Simulation summary

Task: estimate the PBEsol result for K2Ti2F4BrCl3 in I4mm.
Answer: bulk modulus 50 GPa

Task: estimate the r²SCAN result for hexagonal InGaO3.
Answer: lattice constant a 3.329 Å, lattice constant c 12.07 Å, density 6.667 g/cm³, mean distance to the nearest neighbour 1.992 Å, shortest distance from In to its first shell of neighbours 2.193 Å and longest distance from In to its first shell of neighbours 2.193 Å
In the lab, it shows a = 3.31, c = 12.039 Å (diffraction).